Calculated properties

Within DFT (LDA), FeRhCo4 (space group Amm2) is found to have a density of states N(E) averaged over approximately EF ± 0.2 eV of 1.748 states/eV per atom, a spin polarisation of the electronic states near the Fermi level of 14.87 % and a largest on-site spin moment of 2.239 μ_B.

In experiments on FePd3 (atomically ordered cubic (Cu3Au type), Pm-3m), the bulk modulus is 188 GPa (single crystal, high-pressure single-crystal neutron diffraction). Within SevenNet-l3i5 (machine-learned potential), FePd3 (space group I4/mmm) is found to have a compression modulus of 170 GPa.

Within DFT (r2SCAN), ZrS (space group P4/nmm) (under biaxial strain of +0.8% in the (110) plane) is found to have an ε⊥ (normal to the (110) plane) of -0.237 %.

NiAs-type BeSe was studied in DFT (LDA), where its energy relative to zinc blende equals 451.5 meV atom⁻¹.

Sr3Ag2Mg2P4 (space group P-3m1) was studied in DFT (r2SCAN) (remark: without LO-TO splitting), where its highest Γ-point phonon frequency equals 345 cm^-1.

Within hybrid DFT (HSE06), MoGeO2 (space group C2/m) (with the lattice vectors of MoSnO2) is found to have a magnetic moment of 0.00 μB/atom.

Within DFT (PBEsol), KNaCa2F2Br4 (space group Amm2) is found to have a formation energy per atom of -2.49 eV/atom.

When AuIn2 (Fm-3m) is measured, the formation enthalpy is -18 kcal/mol (298.15 K). Within optB86b-vdW, AuIn2 (space group I4/mcm) is found to have a formation energy per atom of -0.15 eV/atom.

Within TASK, NbIrSi (space group F-43m) (remark: doubtful) is found to have a direction-averaged hole mass mh (harmonic mean) of 0.635 m_e.

ScCo2In (space group Fm-3m) was studied in DFT (PBEsol), where its compression modulus equals 150 GPa.

Hf3Co2In3 (space group P-62m) was studied in MACE-MPA-0 (machine-learned potential), where its formation energy per atom equals -0.31 eV/atom.

Within PET-OMAD-S (machine-learned potential), C2SiGe3 (space group Cm) is found to have a Voigt–Reuss–Hill shear modulus of 63.19 GPa, a Young's modulus (Voigt–Reuss–Hill average) of 161.5 GPa, a Poisson's ratio from the Hill-averaged bulk and shear moduli of 0.278, an estimated Vickers hardness (empirical correlation) of 9.541 GPa, a polycrystalline P-wave velocity of 6.310 km s⁻¹ and a S-wave velocity of the polycrystalline material of 3.498 km s⁻¹.

InGa2Al3Sb6 (space group Pmm2) was studied in hybrid DFT (HSE06), where its calculated min. direct gap equals 1.152 eV.

CoAs2O6 (space group P-31m) was studied in DFT (r2SCAN) (remark: not the ground state), where its lowest zone-center optical phonon frequency (negative if imaginary) equals 177.6 cm^-1.

Within WC, In3SbSeS (space group Cmcm) (remark: doubtful: it includes the strain energy of another functional's geometry) is found to have an energy relative to the composition-weighted average of In3SbSe2 and In3SbS2 in their I4/mmm forms of 0.133 meV atom⁻¹.

Within v2-sregTM, Sr2Fe2OS2Cl2 (space group I4/mmm) (uniaxially strained by +1% along [001]) is found to have a density of states N(E) averaged over approximately EF ± 0.2 eV of 0.462 states/eV per atom, a spin polarisation of the electronic states near the Fermi level of -46.84 % and a largest on-site spin moment of 3.506 μ_B.

Li4Ge4AsP3 (space group R3m) was studied in hybrid DFT (HSE06) (remark: doubtful: the cell and its end members may not have kept one structure), where its energy relative to the composition-weighted average of LiGeP and LiGeAs in their R3m forms equals 3.118 meV atom⁻¹.

ZnInF6 (space group R-3) (+5.4% shear strain between [0001] and [1-100]) was studied in DFT (r2SCAN), where its density of states N(E) averaged over approximately EF ± 0.2 eV equals 0.860 states/eV per atom, its energy difference ΔE with respect to the unstrained lattice equals 4.828 meV atom⁻¹ and its stress in shear equals 2.099 GPa.

W2RuNi (space group P4/mmm) was studied in DFT (PBEsol), where its lowest zone-center optical phonon frequency (negative if imaginary) equals 111.7 cm^-1.

Measurements on unstrained BAsO4 (tetragonal, I-4) find a refractive index of 1.68 (at 589 nm). Within G0W0+BSE, cristobalite-type BAsO4 (under biaxial strain of +2.4% in the (110) plane, other dimensions fixed) is found to have an Eb^exc of the direct-exciton ground state of 1.847 eV, a lowest bright exciton energy of 6.450 eV and a real part of the complex refractive index at 589 nm with excitonic effects of 1.688.

Ca2HfZrSbP3 (space group Pm) (at p = 4 GPa) was studied in r2SCAN+rVV10, where its calculated band gap equals 0.00 eV.

Sn3Ge2SiN8 (space group R3m) was studied in DFT (PBEsol), where its lowest zone-center optical phonon frequency (negative if imaginary) equals 90.18 cm^-1.

Within DFT (PBEsol), Ti2PtPd (space group Cmmm) is found to have a density of states N(E) averaged over approximately EF ± 0.2 eV of 1.070 states/eV per atom, an average Fermi velocity of 3.863 10⁵ m/s, a Voigt–Reuss–Hill shear modulus of 79.05 GPa, a Young's modulus (Voigt–Reuss–Hill average) of 209.4 GPa, a Poisson's ratio from the Hill-averaged bulk and shear moduli of 0.325 and a polycrystalline P-wave velocity of 5.249 km s⁻¹.

RaInO6I (space group P312) was studied in r2SCAN+D4, where its cell volume per atom equals 16.7 Å^3/atom.